{"compound": "HgCd15Zn16Se32", "space_group": "I-4m2", "method": "HSEsol", "volume [Å³/atom]": 25}
{"compound": "LaNiBN", "space_group": "P4/nmm", "system": "(111) surface, nonmagnetic calculation", "method": "r²SCAN", "surface energy [J/m2]": 1.1}
{"compound": "Nb3WSe8", "space_group": "Cm", "method": "r2SCAN+rVV10", "density [g/cm³]": 6.91, "energy above competing phases [meV/atom]": 9, "cohesive energy [eV/atom]": 5.07, "states at Fermi level [per eV per atom]": 0.20}
{"compound": "Y3Ag2Al3", "space_group": "Cmcm", "method": "r²SCAN", "volume [Å³/atom]": 22}
{"compound": "MgCN2", "space_group": "I-42d", "method": "r2SCAN+rVV10", "net magnetic moment [μB/atom]": 0.0}
{"compound": "Sr3Ga2O6", "space_group": "P21", "system": "(100) surface", "method": "r²SCAN", "surface energy [J/m2]": 0.7}
{"compound": "Ti2P", "space_group": "P-62m", "method": "r²SCAN", "formation energy [eV/atom]": -1.2}
{"compound": "MgBeGe2As4", "space_group": "I-4", "method": "HSE", "calculated least direct gap [eV]": 1.51, "calculated band gap with spin-orbit coupling [eV]": 1.16}
{"compound": "cadmium germanium nitride (CdGeN2)", "space_group": "Pna21", "system": "(110) surface", "method": "r2SCAN+rVV10", "surface energy [J/m2]": 1.8}
{"compound": "Pd3PtS4", "space_group": "P42/m", "method": "r²SCAN", "bulk modulus [GPa]": 133}
{"compound": "CrTiBr6", "space_group": "P-31c", "method": "r2SCAN+U+rVV10", "volume [Å³/atom]": 28}
{"compound": "Nb4FeP", "space_group": "I422", "system": "(001) surface", "method": "r²SCAN", "surface energy [J/m2]": 2.5}
{"compound": "BaMg2Bi2", "space_group": "P-3m1", "system": "(10-12) surface", "method": "r²SCAN", "surface energy [J/m2]": 0.5}
{"compound": "Sr3Pt2", "space_group": "R-3", "system": "(0001) surface", "method": "r2SCAN+rVV10", "surface energy [J/m2]": 0.8}
{"compound": "murdochite-type Ni6MnO8", "system": "(111) surface", "method": "r2SCAN+U", "surface energy [J/m2]": 2.1}
{"compound": "MnFeAl4", "space_group": "P4/mmm", "system": "(110) surface", "method": "r²SCAN", "work function [eV]": 4.3}
{"compound": "TbDy2Pd", "space_group": "Pnma", "system": "(031) surface", "method": "GGA-PBEsol", "work function [eV]": 3.4}
{"compound": "KLaTiO4", "space_group": "P4/nmm", "method": "HSE", "calculated least direct gap [eV]": 4.26, "calculated band gap with spin-orbit coupling [eV]": 4.12, "density [g/cm³]": 4.86, "energy above competing phases [meV/atom]": -10, "measured": "band gap = 4.09 eV (powder)"}
{"compound": "PrBi2O4Br", "space_group": "P4/mmm", "method": "HSE", "formation energy [eV/atom]": -1.9}
{"compound": "Sc2Hf3N5", "space_group": "C2/m", "system": "(101) surface", "method": "r²SCAN", "work function [eV]": 1.8}
{"compound": "Zr2AlC MAX phase", "system": "compare: mixture", "method": "LDA against the same mixture relaxed again", "energy in LDA above the mixture of its competing phases [meV per atom]": 26}
{"compound": "Ta2Mn3Ir", "space_group": "P63/mmc", "system": "(11-22) surface", "method": "r²SCAN", "surface energy [J/m2]": 2.5}
{"compound": "Ca3AuN", "space_group": "Pnma", "system": "(010) surface", "method": "r²SCAN", "surface energy [J/m2]": 0.7}
{"compound": "Pr2W3O12", "space_group": "C2/c", "method": "r²SCAN", "remark": "4f moments left out", "net magnetic moment [μB/atom]": 0.0}